| formula | space group | system | lab value | theory | result |
|---|---|---|---|---|---|
| RuPtP | F-43m | - | - | r2SCAN meta-GGA | calculated density 12.57 g/cc; formation energy ΔEcp relative to the most competing phases 30 meV/atom; cohesive energy 5.66 eV per atom; N(EF) 0.32 per eV per atom |
| K2LiInAs2 | Cmce | - | volume 26.55 Å³/atom (diffraction) | r2SCAN meta-GGA | atomic volume 26.8 Å³/atom |
| aluminate sodalite Cd4Al6O12Te | - | - | - | r2SCAN meta-GGA | net spin moment 0.00 μ_B/atom |
| rutile PtO2 | P42/mnm | - | - | rev-vdW-DF2 | net spin moment 0.00 μ_B/atom |
| BaSbF5 | Pbcm, no. 57 | - | - | r2SCAN meta-GGA | theoretical minimum direct band gap 5.39 eV |
| NiZrTe5 | Cmcm, no. 63 | - | - | r2SCAN+rVV10 | net spin moment 0.00 μ_B/atom |
| Ca3Y5P4 | P4/mmm, no. 123 | - | - | r2SCAN meta-GGA | formation enthalpy -1.19 eV per atom |
| BaTc2As2 | I4/mmm | - | - | r2SCAN meta-GGA | formation enthalpy -0.63 eV per atom |
| Li3B2 | P63/mmc, no. 194 | - | - | r2SCAN+rVV10 | calculated density 1.06 g/cc; formation energy ΔEcp relative to the most competing phases 62 meV/atom; cohesive energy 3.62 eV per atom; N(EF) 0.24 per eV per atom |
| RbC4N3 | P-1, no. 2 | - | - | r2SCAN meta-GGA | formation enthalpy 0.09 eV per atom |
| rutile tantalum dioxide | P42/mnm, no. 136 | - | - | r2SCAN meta-GGA | formation enthalpy -2.81 eV per atom |
| tungsten disulfide | Pnnm, no. 58 | - | - | r2SCAN+rVV10 | net spin moment 0.00 μ_B/atom |
| Li4PdBi5 | P4/mmm, no. 123 | - | - | r2SCAN+rVV10 | net spin moment 0.00 μ_B/atom |
| ScAl(BO3)2 | R-3 | - | - | HSE06 hybrid DFT | theoretical Eg 6.44 eV |
| Li6BaPd | Immm, no. 71 | - | - | the learned potential PET-MAD, at its own relaxed structure and not DFT's | MLIP-relaxed volume 25.67 Å³/atom; MLIP formation energy (MLIP-relaxed structures) -0.073 eV per atom; ΔE_MLIP vs. competing phases (all phases MLIP-relaxed) 89 meV/atom |
| Zr6NiBi2 | P-62m | - | - | r2SCAN meta-GGA | formation enthalpy -0.44 eV per atom |
| La(OH)Se | P21/m, no. 11 | - | - | HSE06 hybrid DFT | theoretical minimum direct band gap 3.61 eV |
| monoclinic tungsten dioxide | - | - | formation enthalpy -1.936 eV/atom (298 K) | rev-vdW-DF2 | formation enthalpy -2.08 eV per atom |
| YPt2 | Fd-3m | - | - | r2SCAN+rVV10 | width of the energy window where the principal components of Re ε differ in sign 0.00 eV; C* 5; L* colour parameter 83; CIELAB a* -5; colour coordinate b* 0.00; minimum ħω_p over polarizations 3.75 eV |
| SrMg2Ga2N4 | Cm | - | - | r2SCAN meta-GGA | formation enthalpy -0.83 eV per atom |
| Li3YSb2 | P-3m1 | - | - | HSE06 hybrid DFT | atomic volume 21.1 Å³/atom |
| MgCd2P2 | P-3m1 | carriers: electrons | - | full matrix elements in PBEsol, on HSE06's bands | electron mobility μe (full matrix elements) 390 cm² V⁻¹ s⁻¹ |
| NICl | C2/m, no. 12 | - | - | r2SCAN+rVV10 | calculated density 3.22 g/cc; formation energy ΔEcp relative to the most competing phases 40 meV/atom; cohesive energy 2.66 eV per atom |
| barite-type strontium sulfate | - | - | density 4 g/cm³ (celestite, specific gravity, rounded) | r2SCAN+rVV10 | calculated density 4.04 g/cc; formation energy ΔEcp relative to the most competing phases -330 meV/atom; cohesive energy 5.22 eV per atom |